First-principles data

At the r2SCAN meta-GGA level, TiTaGaC in P-3m1 (-1.5% biaxial strain in the (0001) plane) (remark: without LO-TO splitting) shows an ω$_{max}$(Γ) of 697 cm⁻¹. According to DD-RSH-CAM, InAl$_2$N$_3$ in No. 156 (under uniaxial strain of +3% in the [0001] direction, other dimensions fixed) has a calculated minimum direct energy gap of 2.273 eV. According to r2SCAN meta-GGA, Au$_3$InAl$_2$ in No. 123 has an enthalpy of formation of -0.2 eV atom⁻¹. According to PET-MAD-S 1.6 (machine-learned potential), ordered Ba$_{1.5}$Sr$_{0.5}$BeAs$_2$ in No. 8 has a transverse wave speed c$_T$ in a polycrystalline solid of 2.295 km s⁻¹ and an elastic Debye temperature θ$_D$ of 245.0 K. According to DFT-LDA, AgBS$_2$ in No. 15 has an enthalpy of formation of -0.3 eV atom⁻¹. According to SevenNet-0 (machine-learned potential), trinickel aluminide (Ni$_3$Al) in No. 225 has a frequency of the lowest Γ-point optical mode (negative values denote imaginary frequencies) of 191.7 cm⁻¹. At the MACE-MPA-0 (machine-learned potential) level, YInO3 in Pnma shows a mean atomic volume of 13 A^3/atom. In the lab, YInO3 (P63cm) shows a volume of 13.86 Å³/atom (diffraction). At the MACE-MPA-0+D3(BJ) (machine-learned potential) level, ordered NaCuS$_{0.5}$Se$_{0.5}$ in No. 38 shows an enthalpy of formation of -0.6 eV atom⁻¹. According to mTASK, Hf3PtS3Se5 in P3m1 (+2% biaxial strain in the (0001) plane, other dimensions held) has a calculated electronic band gap of 1.1 eV. According to optB86b-vdW, MnP-type zirconium monotelluride in No. 62 has an enthalpy of formation of -0.9 eV atom⁻¹. According to r2SCAN meta-GGA, AlB$_2$N$_3$ in No. 44 (-0.5% strain applied along the [010] axis) has a calculated minimum direct energy gap of 3.973 eV. At the MACE-MPA-0 (machine-learned potential) level, ordered In$_{0.25}$Ga$_{0.75}$P$_{0.25}$Sb$_{0.75}$ in No. 8 shows a frequency of the lowest Γ-point optical mode (negative values denote imaginary frequencies) of 28.18 cm⁻¹.